Calculations on CsNa2P11 in R32 with r²SCAN yield a mean atomic volume of 27.4 Å^3/atom.

Calculations on H in an interstitial position (H_i) in silver sulphide in Cmcm, orthorhombic with r²SCAN, against HSE06's band edges (remark: relaxed again to a c axis 8% shorter than its try's) yield a position of the defect's donor level below E_CBM of 0.62 eV, an acceptor ionization energy of 1.47 eV, a trap depth of the deepest defect level, relative to the nearest band edge of 0.62 eV and a defect formation energy of interstitial hydrogen in the +1 charge state for E_F at the top of the valence band of 0.39 eV.

Calculations on calcium arsenate in R-3c, rhombohedral with r²SCAN yield a theoretical E_g of 3.54 eV.

With r²SCAN, we obtain for CaGe in I4_1/amd, tetragonal a net magnetic moment μ of 0.00 μB/atom.

Calculations on the (010) Hf8N surface in Pnnm, orthorhombic with r²SCAN yield an E_surf of 2.10 J/m².

Calculations on lithium antimonate in R3c, rhombohedral with r²SCAN yield a crystallographic density D_x of 5.74 g/cm3 and an atomisation energy per atom of 4.36 eV per atom.

Calculations on CoZrSi in Pnma, orthorhombic with r²SCAN (remark: the magnetic order is undecided) yield a net magnetic moment μ of 0.27 μB/atom.

Calculations on the (100) InAuPd2 surface in P4/mmm, tetragonal with r²SCAN yield an E_surf of 1.34 J/m².

Calculations on Bi4PtRh3SrK in P-1, triclinic with r²SCAN+rVV10 yield a formation energy of -0.36 eV per atom.

With r²SCAN, we obtain for the (111) Pt2WTa surface in P4/mmm, tetragonal an E_surf of 2.37 J/m².

With HSE, we obtain for Na2Ta2WS6 in Cmc21 a theoretical E_g of 1.49 eV.

With HSE06, of the electrons alone, at long wavelengths, we obtain for double perovskite TaGaCa2O6 a birefringence Δn of 0.013 and an optical index n of 1.991.

Calculations on Ni3La3Sb4 in I-43d, cubic with r²SCAN yield a mean atomic volume of 23.3 Å^3/atom.

With r²SCAN+D4, we obtain for Li2VO4H in P2_1, monoclinic a theoretical E_g of 3.38 eV.

With a calculation of effective masses (r²SCAN on HSE06's structure, without spin-orbit coupling), we obtain for Si3C2N6 in R-3c an energy separation between the CBM and the opposite-spin conduction band edge of 0.00 eV, a CB to CB+1 separation ΔE at the CBM k-point of 0.02 eV, a minimum VB1–VB2 splitting over states near the VBM of 1.28 eV, a hole effective mass in the lightest direction of 0.91 mₑ, a highest hole effective mass in any crystal direction of 2.75 mₑ and a splitting between the spin-up and spin-down valence band maxima of 0.00 eV.

With r²SCAN+rVV10, we obtain for NaSc2Mg2B6 in P-6m2 a modulus of rigidity of 56 GPa and a modulus of elasticity in tension of 140 GPa.

With r²SCAN+U, we obtain for V3Ca2Sr3O13 in P-1, triclinic a bulk modulus B of 76 GPa.

Calculations on V2ScTe3 in P6_322, hexagonal with r²SCAN+rVV10 yield a mean atomic volume of 23.7 Å^3/atom.

With r²SCAN, we obtain for the (102) MoLa2O6 surface in I4_1/acd, tetragonal an E_surf of 0.80 J/m².

Calculations on IrReSi2 in P2_1, monoclinic with r²SCAN yield a net magnetic moment μ of 0.00 μB/atom.

Calculations on rubidium ditungstate in C2/c, monoclinic with r²SCAN yield a net magnetic moment μ of 0.00 μB/atom.

Calculations on the (211) surface of Cu3Ti2Nb2O12 in Pn-3 with r²SCAN+U (remark: may be polar) yield an E_surf of 1.35 J/m².

With r²SCAN, we obtain for the (100) ZnLa2P4 surface in P2_1, monoclinic an E_surf of 0.70 J/m².

Calculations on Nd6Y6B5I49 in C2 with r²SCAN yield a mean atomic volume of 48.0 Å^3/atom.

Calculations on Hf2TiNbC4 in P2/m with r²SCAN yield a net magnetic moment μ of 0.00 μB/atom.

Calculations on Ti3Al3Nd5O18 in C2/m, monoclinic with HSE yield a mean atomic volume of 11.3 Å^3/atom.

With HSE06+D3, we obtain for W4SbN71 in P1, triclinic (spin polarisation off) a formation energy of 0.68 eV per atom.

With HSE, we obtain for strontium pyrotantalate in Cmcm, orthorhombic a mean atomic volume of 14.0 Å^3/atom. As measured, Sr2Ta2O7 (Cmc21) has a volume of 13.84 Å³/atom (diffraction).

Calculations on Y7H2O7F5 in R3, rhombohedral with an estimate of Ce³⁺'s light (r²SCAN+U ΔSCF and a learned potential's force constants) yield an estimated Stokes shift of the Ce³⁺ emission of 0.33 eV and an estimated PL linewidth of each Ce(III) doublet component at T = 300 K of 303 meV.

Calculations on Co4Mn2TiSb3 in P4_2/nmc, tetragonal with r²SCAN yield a bulk modulus B of 145 GPa.

Calculations on PtZr4C3 in P6_3/mmc, hexagonal with r²SCAN yield a bulk modulus B of 203 GPa.

Calculations on He in an interstitial position (He_i) in Ta7C8 in Fm-3m, cubic with r²SCAN (remark: in a cell of 15 atoms) yield a He–host binding energy for a single guest atom of -0.94 eV and a relaxation volume Ω_rel of an interstitial helium atom of 1.6 Å3.